First-principles data

Q: What does SCAN give for Ru6Ge2Si (space group No. 174)?
A: The electronic density of states near the Fermi level (within about 0.2 eV) is 0.656 states/eV per atom.

Task: estimate the LDA result for TaNb2N3 (space group No. 187).
Answer: formation energy from the elements -1.58 eV per atom

Q: What does SevenNet-0 (machine-learned potential) give for MgCdZnO3 (space group No. 156)?
A: The bulk elastic modulus is 158 GPa.

Task: estimate the LDA result for WSiO4 (space group No. 216).
Answer: electronic density of states near the Fermi level (within about 0.2 eV) 0.786 states/eV per atom

Q: What does PW91 give for Fe2Pt3Pd3 (space group No. 99)?
A: The magnetic moment per atom is 1.04 μ_B/atom.

Q: What does LDA give for zinc-blende ZnS (space group F-43m)?
A: The polycrystalline shear modulus in the Voigt-Reuss-Hill approximation is 37.43 GPa, the Hill-averaged Young's modulus is 98.14 GPa, the C11 is 116.7 GPa, the C12 is 71.44 GPa and the C44 is 52.43 GPa.
As measured, it has a shear modulus of 30.9 GPa (isotropic average of measured elastic constants), a Young's modulus of 75 GPa (zincblende), a C11 of 104 GPa (cubic, single crystal), a C12 of 64.6 GPa (cubic) and a C44 of 46.13 GPa (β, single crystal).

Q: What does LDA give for CrPdOSe (space group Pm)?
A: The V/N is 13.5 A^3/atom.

Task: estimate the r2SCAN result for BaYCu2O5 (space group No. 123) (-2.25% isotropic strain within the (001) plane).
Answer: V/N 12.1 A^3/atom

Q: What does PET-OMAD-S (machine-learned potential) give for HfAs (space group No. 225)?
A: The vL (polycrystal) is 4.332 km/s, the vt (polycrystal) is 2.220 km/s and the Debye temperature from elastic wave velocities is 276.3 K.

Task: estimate the PBE result for GaN (-1.5% isotropic strain within the (0001) plane).
Answer: V/N 11.6 A^3/atom
Measurements on unstrained GaN (P63mc) find a volume of 11.52 Å³/atom (diffraction).

Task: estimate the PBE+U result for MnNiF4 (space group No. 65) (uniaxial strain ∥ [100]: -2.4%, transverse dimensions constant).
Answer: largest on-site spin moment 4.682 μ_B

Q: What does rev-vdW-DF2 give for Sc2GeSb2Se7 (space group No. 164) (+1.5% equibiaxial strain in (0001), other strain components zero) (remark: doubtful)?
A: The hole effective mass (harmonic mean over directions) is 0.806 mₑ.

Task: estimate the PBEsol result for PrBi2O4I (space group No. 123) (uniaxially strained by -1% along [100]).
Answer: length of lattice vector c 9.472 Å, D_calc 8.428 g cm⁻³, mean NN distance 2.439 Å, shortest Bi–X distance (X in the first shell) 2.246 Å, longest Bi–X distance (X = first-shell neighbor) 2.261 Å and average lateral strain 0.369 %
As measured, unstrained PrBi2O4I (P4/mmm) has a = 3.969, c = 9.619 Å (diffraction).

Q: What does HSE06@PBE give for Ga6InAlN8 (space group P-42m) (+0.5% biaxial strain in the (001) plane)?
A: The computed E_gap is 2.76 eV.

Q: What does PET-OMAD-S (machine-learned potential) give for MgCdW2O6 (space group No. 31) (-3.6% isotropic strain within the (010) plane)?
A: The V/N is 10.5 A^3/atom.

Task: estimate the r2SCAN result for Ta2WMoC4 (space group No. 38) (+3% equibiaxial strain in (010), other strain components zero).
Answer: computed E_gap 0.00 eV

Q: What does LDA give for ZnSiN2 (space group No. 156)?
A: The lowest optical phonon frequency at Γ (imaginary shown as negative) is 169.5 cm⁻¹.

Q: What does BLYP give for Pb2SeTe (space group R-3m)?
A: The computed E_gap is 0.91 eV.
Experimentally, PbSe0.5Te0.5 (alloy, Fm-3m) has a band gap of 0.3 eV (300 K, optical gap).

Task: estimate the PBE result for monoclinic CuMnO2 (shear strain of +5.4% between the [001] and [010] directions) (remark: not the ground state).
Answer: magnetic moment per atom 1.00 μ_B/atom

Q: What does PBE give for dhcp Pd (space group P63/mmc)?
A: The a is 2.779 Å, the length of lattice vector c is 9.169 Å, the D_calc is 11.53 g cm⁻³, the mean NN distance is 2.779 Å, the shortest Pd–X distance (X in the first shell) is 2.779 Å and the longest Pd–X distance (X = first-shell neighbor) is 2.798 Å.
Experimentally, Pd (Fm-3m) has a density of 12 g/cm³ (at STP).

Q: What does SevenNet-0 (machine-learned potential) give for ilmenite-type LiTaO3 (shear strain of +3.6% between the [11-20] and [0001] directions)?
A: The ΔE vs. the undeformed cell is 0.760 meV per atom and the shearing stress (τ) is 0.577 GPa.

Task: estimate the r²SCAN+D3(BJ) result for AlB3N3Sb (space group No. 25) (remark: doubtful: it includes the strain energy of another functional's geometry).
Answer: formation energy from the elements -0.22 eV per atom

Q: What does PET-MAD-S 1.6 (machine-learned potential) give for ScGaAlN3 (space group P3m1)?
A: The lowest optical phonon frequency at Γ (imaginary shown as negative) is 139.9 cm⁻¹.

Task: estimate the PBEsol result for Y2InN3 (space group No. 164).
Answer: computed E_gap 1.24 eV